{"compound": "GaAl₃N₄", "space_group": "Amm2", "method": "PBEsol", "V/N [A^3/atom]": 10.7}
{"compound": "BeNbOsGa", "space_group": "F-43m", "method": "LAK", "V/N [A^3/atom]": 14.4}
{"compound": "Ta4Pd", "space_group": "I4/mmm", "method": "r2SCAN", "V/N [A^3/atom]": 17.4}
{"compound": "MoWIrCu", "space_group": "F222", "method": "PBEsol", "V/N [A^3/atom]": 14.1}
{"compound": "PbSc₂RuO₆", "space_group": "R3", "system": "biaxial ε∥ = -1%, (0001) plane", "method": "SevenNet-l3i5 (machine-learned potential)", "V/N [A^3/atom]": 12.9}
{"compound": "Ga₃AlPAs₃", "space_group": "P3m1", "method": "SevenNet-l3i5 (machine-learned potential)", "V/N [A^3/atom]": 22.9}
{"compound": "Ti₃Au", "space_group": "P4/mmm", "system": "biaxial ε∥ = +2%, (001) plane", "method": "BEEF-vdW", "V/N [A^3/atom]": 17.3, "lab value": "unstrained Ti3Au (Pm-3m): volume = 17.83 Å³/atom (diffraction)"}
{"compound": "In₅As₂Sb₃", "space_group": "R3̄m", "method": "HSE06", "V/N [A^3/atom]": 25.9}
{"compound": "Cd3Mg2Se5", "space_group": "R3m", "method": "PBEsol", "V/N [A^3/atom]": 27.3}
{"compound": "VIr₂Ni₂", "space_group": "C2/m", "method": "PBEsol", "V/N [A^3/atom]": 12.3}
{"compound": "D022 VNi3", "space_group": "I4/mmm", "system": "+1.6% uniaxial strain along [001]", "method": "PBEsol", "V/N [A^3/atom]": 10.8, "lab value": "unstrained VNi3 (I4/mmm): volume = 11.14 Å³/atom (diffraction)"}
{"compound": "SnPb₃STe₃", "space_group": "Pmm2", "method": "PET-OMat-S (machine-learned potential)", "V/N [A^3/atom]": 33.5}